Computed values

Within PBE+D3(BJ), a neutral Nb vacancy in NbMoS4 (space group Pmma) (24-atom cell) is found to have a mean outward NN displacement Δr around the defect of 0.035 Å and a maximum displacement of a host atom from its unrelaxed position of 0.090 Å.

A neutral O interstitial in TaPtS2Se2 (space group P-3m1) (24-atom cell, from the pure elements) was studied in MACE-MPA-0 (machine-learned potential) (remark: doubtful: it includes the strain energy of another functional's geometry), where its formation energy equals 0.4 eV.

Substitutional S on the O site (site 1 of 9) in rhombohedral tricalcium silicate (space group R3m) (1 out of 15) was studied in HSE06, where its computed largest energy gap near the Fermi level equals 5.208 eV and its computed E_gap (HOMO-LUMO) equals 5.208 eV.

Within r2SCAN, trigonal PtNiAl₃(112̄0) (space group P3m1) (4.1 Å slab) is found to have a workfunction of 4.8 eV.

trigonal InGaBAs₃(112̄0) (space group P3m1) (3.9 Å slab) was studied in PBEsol, where its γ_surf equals 0.3 J m⁻².

Within r2SCAN, Ti2CN (space group R-3m) is found to have a density of electronic states g(E) within roughly 0.4 eV on either side of the Fermi level of 0.295 states/eV per atom.

Within PBE, vacancy-ordered double perovskite cesium tellurium chloride(111) (6.2 Å slab) is found to have an average nearest-neighbour interatomic distance of 2.809 Å, a film thickness (nucleus to nucleus) of 2.941 Å and a minimum interatomic distance of 2.571 Å.

Within PBEsol, substitutional N on the S site (site 4 of 4) in hexagonal magnesium sulfide (space group P6₃mc) (1 out of 24) is found to have a net magnetic moment of the simulation cell (spin only) of 1 μ_B and a maximum local spin moment of 0.449 μ_B.

A sheet of monoclinic HfTaTe₄ (space group P2/m) (1-layer slab) was studied in r2SCAN+rVV10, where its computed band gap equals 0.0 eV.

α-tin(001) (space group Fd3̄m) (11.4 Å thick hydrogen-passivated film) was studied in PBE, where its electron affinity equals 4.5 eV.

A (11-20) film of PdAu (thickness ≈ 8 Å, Ag substituted for the outermost Au) was studied in LDA, where its workfunction equals 5.0 eV.

Within PBE, trigonal AlIn₅N₆ (space group P31m) is found to have a computed minimum direct energy gap of 0.204 eV.

Within r2SCAN, monoclinic K₂NaTaNb₂O₉ (space group Pm) is found to have a ΔH_mix relative to K₃TaNb₂O₉ (Amm2) and Na₃TaNb₂O₉ (Amm2) of 1.087 meV atom⁻¹.

Within rSCAN, a sheet of monoclinic HfSSe (space group P2₁/m) (3 ML) is found to have an electron affinity of 5.1 eV.

A neutral O vacancy in anatase hafnium oxide (space group I4₁/amd) (O-rich case, periodic cell with 30 atoms) was studied in PBEsol (remark: doubtful), where its formation energy equals 6.8 eV.

trigonal Ge₅Sn(112̄0) (space group P3m1) (6.2 Å thick hydrogen-passivated film) was studied in PBEsol, where its ionization potential equals 4.6 eV.

Within SevenNet-l3i5 (machine-learned potential), a neutral O vacancy (next to 2 Sb and 1 Zn) in ZnSb2O4 (space group P42/mbc) (28-atom cell, from the pure elements) is found to have a formation energy of 3.6 eV.

tetragonal ordered Pt₂Si₀.₂₅Ge₀.₇₅ (space group P4/mmm) was studied in r2SCAN+D3(BJ)-ATM, where its density of electronic states g(E) within roughly 0.4 eV on either side of the Fermi level equals 0.250 states/eV per atom and its ΔH_mix relative to Pt₂Si (I4/mmm) and Pt₂Ge (I4/mmm) equals 2.222 meV atom⁻¹.

Within PW91, trigonal PtNi₂ (space group P3̄m1) is found to have a density of electronic states g(E) within roughly 0.4 eV on either side of the Fermi level of 1.346 states/eV per atom, an electron spin polarization in an energy window around EF of -64.60 % and a maximum local spin moment of 0.745 μ_B.

A neutral Si vacancy in hexagonal ordered Ge₁.₅Si₁.₅N₄ (space group P6̄) (relative to the pure elements, supercell of 42 atoms) was studied in MACE-MPA-0+D3(BJ) (machine-learned potential), where its formation energy equals 11.5 eV.

In substituting for Al in ZnAl2SnO6 (space group P-3m1) (1 in 8) was studied in HSEsol, where its computed largest energy gap near the Fermi level equals 0.314 eV and its computed E_gap (HOMO-LUMO) equals 0.314 eV.

Within LDA, trigonal HfZr₂N₃(101̄0) (space group P3̄m1) (11.0 Å slab) is found to have a workfunction of 4.0 eV.

Substitutional Ge on the Al site in rhombohedral ordered In₀.₅Al₀.₅As₀.₅Sb₀.₅ (space group R3m) (1 out of 7) was studied in PBEsol, where its substitution energy equals 1.2 eV.

monoclinic ScInGa₃AlN₆ (space group Cm) was studied in MACE-MPA-0 (machine-learned potential), where its formation energy equals -0.7 eV per atom.

Within PBE, tetragonal ordered CdTe₀.₅S₀.₅ (space group P4̄m2) is found to have a ΘD (elastic) of 178.6 K.

Within PBEsol, FeSi-type ruthenium monosilicide (space group P2₁3) is found to have a computed minimum direct energy gap of 0.322 eV. Measurements on RuSi (P213) find a band gap of 0.26 eV (electrical transport).

Substitutional Sn on the Ga site (site 2 of 4) in trigonal ordered GaSe₀.₇₅S₀.₂₅ (space group P3m1) (1 out of 16) was studied in PBE+D3(BJ) (remark: doubtful), where its net magnetic moment of the simulation cell (spin only) equals 0.221 μ_B and its maximum local spin moment equals 0.015 μ_B.

Within PBEsol, substitutional Bi on the Te site (3-fold site) in a sheet of Sb₂SeTe₂ (1 out of 14) is found to have an a of 4.155 Å, a height difference Δz between the highest and lowest atoms of 7.488 Å, a mean dopant–neighbour distance over the 3 closest atoms of 2.990 Å and a relative change in area per atom of -0.316 %.

Within PBEsol, monoclinic HfNbNO₃(100) (space group P2₁) (5.0 Å slab) is found to have an electron affinity of 4.7 eV.

A sheet of monoclinic Sb₆Se₂Te₇ (space group C2/m) (2 ML) was studied in LDA, where its electron affinity equals 4.7 eV.

rock-salt nickel oxide(001) (8.2 Å slab) was studied in PBE (remark: doubtful), where its density of electronic states g(E) within roughly 0.2 eV on either side of the Fermi level equals 0.965 states/eV per atom.

Within rVV10, a sheet of orthorhombic ordered Sn₀.₅Ge₀.₅S (space group Pmc2₁) (5 ML) is found to have a cleavage energy of 0.6 J m⁻².